When orthorhombic Ti3Ta3Si4 (Amm2, no. 38) is calculated with optB88-vdW, the theoretical band gap is 0.00 eV. We ran DFT (PBEsol) on tetragonal Co5PtCu (I4mm, no. 107) (on the lattice of Co5NiCu) and found that its mean distance to the nearest neighbour is 2.411 Å and its mean distance from the Pt site to its 12 nearest neighbours is 2.542 Å. We ran DFT (PBEsol) on tetragonal Y2Co3RuGe4 (P-4m2, no. 115) and found that its volume is 15.8 Å³ per atom. When trigonal SnV2S5Te (P3m1, no. 156) (+0.5% biaxial strain in the (0001) plane) is calculated with rev-vdW-DF2, the volume is 20.0 Å³ per atom. We ran DFT (PBEsol) on Au8Ge (I4/mmm) and found that its formation energy is 0.03 eV per atom. When BaSrMnZn2As2O2 (I4mm) (-0.5% biaxial strain in the (001) plane) is calculated with r2SCAN meta-GGA, the density of states within about 0.2 eV of the Fermi level is 0.061 states/eV per atom, the spin polarisation near the Fermi level is 31.74 %, the largest spin moment on one atom is 4.339 μB, the energy relative to the unstrained cell is 0.723 meV/atom and the mean in-plane stress, positive in tension is -0.975 GPa. When monoclinic Pb2SeTe (Cm, no. 8) is calculated with r²SCAN+rVV10, the electron effective mass is 0.19 electron masses. When ReSTe (F-43m) (-1.5% uniaxial strain along [110]) is calculated with r2SCAN meta-GGA, the energy relative to the unstrained cell is 2.002 meV/atom and the uniaxial stress, positive in tension is -1.999 GPa. When tetragonal Fe14CoNi (I4/mmm, no. 139) (+2% biaxial strain in the (001) plane) is calculated with DFT (PBEsol), the magnetic moment is 2.26 μB per atom. We ran r2SCAN meta-GGA on hexagonal TiCoGe (P-62m, no. 189) (+1.6% uniaxial strain along [0001], other dimensions held) and found that its density of states within about 0.2 eV of the Fermi level is 0.626 states/eV per atom, its spin polarisation near the Fermi level is 15.53 % and its largest spin moment on one atom is 0.590 μB. We ran DFT (PBEsol) on tetragonal MgInSnPb (P4mm, no. 99) (remark: doubtful) and found that its mean Fermi velocity is 10.36 10⁵ m/s. We ran DFT (PBEsol) on rhombohedral CaInSeS (R3m, no. 160) and found that its formation energy is -1.15 eV per atom. When tetragonal Co2PdNi9 (P4/mmm, no. 123) is calculated with SevenNet-0 (machine-learned potential), the formation energy is 0.06 eV per atom. When cubic CrCu7 (Fm-3m, no. 225) is calculated with DFT (PBEsol), the density of states within about 0.2 eV of the Fermi level is 0.399 states/eV per atom, the spin polarisation near the Fermi level is -19.39 %, the shear modulus (Hill average) is 51.94 GPa, the Young's modulus (Hill average) is 140.4 GPa, the elastic constant C11 is 190.9 GPa and the elastic constant C12 is 141.2 GPa. When tetragonal Zr4TaC5 (I4/m, no. 87) is calculated with r²SCAN+SOC, the density of states within about 0.2 eV of the Fermi level is 0.181 states/eV per atom. We ran HSE06 hybrid DFT on rhombohedral Zn3Al2Se6 (R3, no. 146) and found that its theoretical band gap is 2.83 eV. We ran DFT (PBEsol) on trigonal SnHgS2 (P-3m1, no. 164) and found that its volume is 25.2 Å³ per atom. When paramelaconite (Cu4O3) (-0.75% uniaxial strain along [100]) is calculated with r2SCAN meta-GGA, the volume is 11.8 Å³ per atom. When unstrained Cu4O3 (I41/amd) is measured, the volume is 12.09 Å³/atom (diffraction). We ran MS-PBEl on SrBi2O6 (P-31m) (at 2.5 GPa) and found that its hole mass (harmonic mean over directions) is 4.085 m_e. We ran MACE-MPA-0 (machine-learned potential) on orthorhombic MnFe2Pd2Ni7 (Pmm2, no. 25) (-3% biaxial strain in the (001) plane) and found that its energy relative to the unstrained cell is 20.05 meV/atom and its mean in-plane stress, positive in tension is -9.507 GPa. When hexagonal ZnAuSb (P63mc, no. 186) (-1.5% biaxial strain in the (0001) plane) is calculated with PET-OMat-S (machine-learned potential), the volume is 21.9 Å³ per atom. When trigonal Nb3CoNi2Si3 (P3m1, no. 156) is calculated with MACE-MPA-0 (machine-learned potential), the volume is 15.1 Å³ per atom. We ran r2SCAN meta-GGA on tetragonal CeAsSb (P4/nmm, no. 129) and found that its formation energy is -1.08 eV per atom. When rhombohedral PbZn4S3Se2 (R3m, no. 160) is calculated with HLE17, the hole mass (harmonic mean over directions) is 0.634 m_e. When tetragonal Fe6Cu3PdNi2 (P4/mmm, no. 123) is calculated with DFT (PBEsol), the lattice constant a is 2.528 Å, the lattice constant c is 21.58 Å, the density is 9.025 g/cm³, the mean distance to the nearest neighbour is 2.503 Å, the shortest distance from Ni to its first shell of neighbours is 2.477 Å and the longest distance from Ni to its first shell of neighbours is 2.528 Å. We ran HSE06 hybrid DFT on orthorhombic Ru2TaVO8 (Imm2, no. 44) and found that its theoretical band gap is 0.00 eV. When monoclinic Sc3Sb2Te (C2/c, no. 15) is calculated with r2SCAN meta-GGA, the formation energy is -1.22 eV per atom. We ran HSE06+D3 on monoclinic C2H12Ga2N2 (P21/c, no. 14) and found that its theoretical smallest direct gap is 6.119 eV. We ran GW (G₀W₀@r²SCAN) on orthorhombic Ga4BPAs4 (Imm2, no. 44) (+2% biaxial strain in the (100) plane) and found that its theoretical band gap is 0.88 eV. We ran PET-OMat-S (machine-learned potential) on tetragonal YRu2AsP (I4mm, no. 107) and found that its shear modulus (Hill average) is 72.85 GPa, its Young's modulus (Hill average) is 186.2 GPa, its elastic constant C11 is 268.7 GPa, its elastic constant C12 is 123.1 GPa, its elastic constant C13 is 71.58 GPa and its elastic constant C33 is 210.8 GPa. When cubic PO2 (Im-3, no. 204) is calculated with r²SCAN+D3(BJ), the onset of strong absorption (10 per μm) is 4.568 eV, the reflectance at 589 nm is 9.884 %, the refractive index at 589 nm is 1.917, the extinction coefficient at 589 nm is 0.000, the refractive index at 193 nm is 1.429 and the extinction coefficient at 193 nm is 0.595. When monoclinic Ba2SbSnAs (P21/m, no. 11) is calculated with DFT-LDA (remark: doubtful: it includes the strain energy of another functional's geometry), the formation energy is -0.80 eV per atom.